First-principles data

Task: estimate the optB88-vdW result for trigonal In2AlTe2S2 (P3m1) (under 4.5 GPa pressure).
Answer: density of states at the Fermi level 0.460 states/eV per atom

Task: estimate the DFT (PBEsol) result for LaMnAsO (P4/nmm) (at 4 GPa).
Answer: lattice constant a 3.982 Å, lattice constant c 8.612 Å, density 6.925 g/cm³ and mean distance to the nearest neighbour 2.382 Å
Experimentally, LaMnAsO (P4/nmm) at ambient pressure has a = 4.124, c = 9.03 Å (quoted from Nientiedt et al. 1997).

Q: What does DFT-LDA give for monoclinic In4Ga2P3As3 (Cm) ((001) biaxial strain, ε = +1.5%)?
A: The energy relative to the unstrained cell is 4.598 meV/atom and the mean in-plane stress, positive in tension is 2.038 GPa.

Task: estimate the r2SCAN+D3(BJ) result for monoclinic AlCl3 (C2/m) ((001) biaxial strain, ε = -0.75%).
Answer: computed smallest direct gap 5.886 eV

Task: estimate the PET-OMat-S (machine-learned potential) result for tetragonal RhAl3 (P4/mmm).
Answer: lowest optical phonon at the zone centre (negative if imaginary) 63.99 cm⁻¹

Q: What does r2SCAN meta-GGA give for tetragonal ReMoO6 (P42_12) (remark: doubtful)?
A: The density of states within about 0.4 eV of the Fermi level is 0.181 states/eV per atom.

Q: What does DFT (PBE) give for wurtzite ZnS (P6_3mc) (starting prototype: wurtzite)?
A: The energy relative to the R3m (form 1) structure is 2.01 meV/atom.

Task: estimate the MACE-MPA-0 (machine-learned potential) result for PbAl2TiO6 (P4/mmm) (remark: without LO-TO splitting).
Answer: highest zone-center phonon frequency 873 cm-1

Task: estimate the DFT (PBEsol) result for tetragonal KScCo2O6 (P4/mmm).
Answer: volume 10.1 Å³/atom

Q: What does PBE+D3(BJ) give for trigonal SnTeSeO8 (P3m1) (remark: doubtful)?
A: The hole mass (harmonic mean over directions) is 4.445 m_e.

Q: What does WC give for ZnMnTe2 (Cm)?
A: The computed band gap is 0.78 eV.
Measurements on ZnMnTe2 (alloy, F-43m) find an optical gap of 2.0 eV (UV-vis-NIR absorption edge).

Task: estimate the PBE+D3(BJ) result for InGaS2 (P-6m2) (remark: doubtful).
Answer: mean electronic relative permittivity 6.812 and long-wavelength refractive index (mean over directions) 2.610

Task: estimate the r2SCAN meta-GGA result for skutterudite IrSb3 (-0.8% [111] uniaxial strain).
Answer: lattice constant a 9.316 Å, density 9.160 g/cm³, mean distance to the nearest neighbour 2.630 Å, shortest distance from Ir to its first shell of neighbours 2.628 Å, longest distance from Ir to its first shell of neighbours 2.635 Å and mean transverse strain 0.212 %
Experiment gives unstrained IrSb3 (Im-3) a = 9.253 Å. Experiment gives unstrained IrSb3 (skutterudite, Im-3) a density of 9.35 g/cm³.

Q: What does LAK give for cubic BaSrFeH6 (F-43m)?
A: The computed band gap is 2.09 eV.

Task: estimate the rVV10 result for Hf3RuN4 (R-3m) (on the lattice of Hf3NbN4).
Answer: density of states within about 0.2 eV of the Fermi level 0.212 states/eV per atom

Q: What does DFT (PBE) give for NiAs (P63/mmc) (started as wurtzite)?
A: The energy relative to the Cmc21 structure is 256.1 meV/atom.

Task: estimate the DFT (PBEsol) result for trigonal In2O3 (P3_121) ((11-20) biaxial strain, ε = +0.5%).
Answer: volume 12.3 Å³/atom
As measured, unstrained In2O3 (R-3c) has a volume of 12.61 Å³/atom (diffraction).

Q: What does DFT (PBE) give for Sc2InGaO6 (Cm) (-1.5% uniaxial strain along [010])?
A: The hole mass (harmonic mean over directions) is 2.388 m_e, the energy relative to the unstrained cell is 0.677 meV/atom and the uniaxial stress, positive in tension is -1.551 GPa.

Q: What does WC give for rhombohedral CuPTe2 (R-3m) (remark: doubtful)?
A: The mean Fermi velocity is 8.893 10⁵ m/s.

Q: What does DFT-LDA give for Ge4SSe3 (Pm) (+3.6% biaxial strain in the (001) plane)?
A: The mean electron effective mass is 0.26 m_e.

Task: estimate the SevenNet-0+D3(BJ) (machine-learned potential) result for rhombohedral LiBiO3 (R-3c).
Answer: volume 12.3 Å³/atom

Task: estimate the DFT (PBEsol) result for rhombohedral Zr5CN4 (R-3m).
Answer: density of states within about 0.2 eV of the Fermi level 0.332 states/eV per atom

Task: estimate the DFT (PBE) result for tetragonal ordered Hf0.25Ti0.75O2 (P-4m2) (under +2.25% shear between [110] and [001]) (remark: doubtful: the cells may differ in a second way, such as a distortion that only some of them made, so their differences needn't come from the stated change).
Answer: mean distance to the nearest neighbour 1.963 Å, shortest distance from Ti to its first shell of neighbours 1.928 Å and longest distance from Ti to its first shell of neighbours 2.024 Å

Q: What does HSE06@PBE give for AgAsO2 (C2) (+1% uniaxial strain along [001])?
A: The computed smallest direct gap is 3.885 eV.